DFT results

r2SCAN0 gives Hg2SO4 [P2/c] a unit cell dimension a of 6.301 Å, a unit cell dimension b of 4.442 Å, a c of 8.351 Å and a β angle of 92.34 deg. When it is measured, a = 6.28, b = 4.427, c = 8.367 Å (X-ray diffraction, on the paper's own axes).
HSEsol gives Ag2NbS8P2 [Pnma] a unit cell dimension a of 12.209 Å, a unit cell dimension b of 26.363 Å and a c of 6.731 Å. In experiments on it, a = 12.219, b = 26.372, c = 6.752 Å (diffraction, on the paper's own axes).
r2SCAN gives vacancy-ordered double perovskite Rb2TeBr6 [Fm-3m] a unit cell dimension a of 10.867 Å. Experimentally, it has a = 10.713 Å (X-ray diffraction).
rVV10 predicts that YAP (AlYO3) has a unit cell dimension a of 5.396 Å, a unit cell dimension b of 7.467 Å and a c of 5.237 Å. Experiment gives it a = 5.33, b = 7.37, c = 5.18 Å (on the paper's own axes).
r2SCAN+D4 predicts that AlB2-type YB2 has a unit cell dimension a of 3.290 Å and a c of 3.849 Å. Experimentally, it has a = 3.304, c = 3.846 Å (AlB2 type).
r2SCAN predicts that Li3NiCoMnO6 [C2] has a unit cell dimension a of 4.952 Å, a unit cell dimension b of 8.545 Å, a c of 5.001 Å and a β angle of 109.38 deg.
r2SCAN0 predicts that Ru3Ba4O10 [Cmce] has a unit cell dimension a of 5.782 Å, a unit cell dimension b of 13.178 Å and a c of 13.161 Å. Measurements on it find a = 5.782, b = 13.279, c = 13.088 Å (300 K, neutron powder diffraction, on the paper's own axes).
LDA predicts that perovskite CrSmO3 has a unit cell dimension a of 5.436 Å, a unit cell dimension b of 7.495 Å and a c of 5.235 Å. In the lab, it shows a = 5.482, b = 7.632, c = 5.363 Å (orthorhombic perovskite, Pnma setting, powder XRD, on the paper's own axes).
PBE0 gives Nb5Si3 [I4/mcm] a unit cell dimension a of 6.548 Å and a c of 11.866 Å. As measured, it has a = 10.026, c = 5.072 Å (β, W5Si3 type).
revPBE predicts that Eu [Im-3m] has a unit cell dimension a of 4.484 Å.
HSEsol predicts that HoCoO3 [Pnma] has a unit cell dimension a of 5.326 Å, a unit cell dimension b of 7.251 Å and a c of 5.049 Å. As measured, it has a = 5.416, b = 7.375, c = 5.144 Å (diffraction, on the paper's own axes).
HSE06+D3 gives ZnBaOS [Cmcm] a unit cell dimension a of 3.911 Å, a unit cell dimension b of 12.679 Å and a c of 6.025 Å. When it is measured, a = 3.962, b = 12.854, c = 6.117 Å (240 K, diffraction, on the paper's own axes).
BEEF-vdW predicts that FeB-type LaSi [Pnma] has a unit cell dimension a of 8.478 Å, a unit cell dimension b of 4.002 Å and a c of 6.045 Å. Experiment gives it a = 8.392, b = 3.999, c = 6.062 Å (X-ray diffraction, on the paper's own axes).
optB86b-vdW gives BiTlTe2 [R-3m] a unit cell dimension a of 4.540 Å and a c of 23.489 Å. In the lab, it shows a = 4.509, c = 23.13 Å (F5_1).
BLYP gives Ga3Pr3Ge2O10S3 [P-62c] a unit cell dimension a of 10.357 Å and a c of 7.554 Å.
revPBE gives La4InSbS9 [P41212] a unit cell dimension a of 10.517 Å and a c of 28.637 Å. As measured, it has a = 10.273, c = 28.312 Å (293 K, diffraction).